DFT results

DFT-r2SCAN gives PtBi2Se in R-3m a volume of 25.4 A^3/atom.
PET-MAD-S 1.6 (machine-learned potential) predicts that RaFAt in P4/nmm has a frequency of the lowest Γ-point optical mode (negative values denote imaginary frequencies) of 41.42 cm^-1.
DFT-r2SCAN gives a Ge dopant on a Bi site in Fr3Bi in Fm-3m (1 out of 8) a theoretical electronic gap between occupied and empty levels of 0.000 eV.
HLE17 predicts that BaSi2 in P4332 has a theoretical max. energy gap near EF of 0.478 eV and a theoretical electronic gap between occupied and empty levels of 0.478 eV. When BaSi2 (Pnma) is measured, the band gap is 1.24 eV (diffuse reflectance).
DFT-r2SCAN gives the (11-20) surface of SrCaZn2Si2 in P-3m1 (4.2 Å film) a valence band maximum below the vacuum level of 2.91 eV.
optB88-vdW predicts that a Br dopant on a Te site (site 3 of 4) in GeBi4Te7 in P-3m1 (1 out of 21) (remark: doubtful: it includes the strain energy of another functional's geometry) has a ΔE_sub of -0.37 eV.
DFT-HSE06 gives a Bi dopant on a Pb site in Pb2AlNbO6 in Fm-3m (1 out of 8) a cell parameter a of 7.871 angstrom, an avg. dopant–NN distance (12 neighbors) of 2.774 angstrom and a volumetric strain based on volume per atom of 1.614 %.
DFT-HSE06 gives a neutral Zr vacancy (site 2 of 3) in Zr5C3N2 in R-3m (40-atom cell, chemical potentials of the pure elements) (remark: doubtful: it includes the strain energy of another functional's geometry) a formation energy of 6.37 eV.
DFT-HSE06 predicts that Bi substituting for Sc in ScTe in P63/mmc (1 in 16) has a DOS within ~0.4 eV of EF of 0.496 states/eV per atom.
DFT-HSE06 gives the (100) facet of Pt5NiGeSi2 in I-4m2 (t_film = 3.9 Å) (remark: doubtful: it includes the strain energy of another functional's geometry) a specific surface energy of 1.42 J m-2.
DFT-PBEsol gives the (10-10) surface of SnAs in P63/mmc (3.4 Å film) (remark: doubtful) an electron work function of 4.62 eV.
M05-2X predicts that Cr2Cu2SbS6 in C2/m has a theoretical bandgap of 2.32 eV.
MS0 gives a neutral Hg vacancy (site 2 of 3) in CdHgTe2 in Pm (calculated in a cell of 24 atoms) a theoretical max. energy gap near EF of 0.326 eV and a theoretical electronic gap between occupied and empty levels of 0.000 eV.
SevenNet-l3i5 (machine-learned potential) gives CoPt2Ni4 in R3m an elastic constant C44 of 67.86 GPa, a Poisson's ratio from the Hill-averaged bulk and shear moduli of 0.354, a longitudinal acoustic velocity (polycrystalline average) of 4.983 km s⁻¹, a polycrystalline transverse sound velocity of 2.365 km s⁻¹ and a Debye characteristic temperature from elastic data of 340.9 K.
Hartree-Fock predicts that a Nb dopant on a Zr site in Tl2ZrBr6 in R-3 (1 out of 4) (remark: doubtful) has a theoretical max. energy gap near EF of 9.146 eV.
DFT-r2SCAN gives a neutral O vacancy in Rb4IrO4 in I4/m (calculated in a cell of 36 atoms) (remark: not the ground state) an average outward relaxation of the first-neighbor shell around the defect of 0.409 angstrom and a displacement d_max of the most displaced host atom of 0.565 angstrom.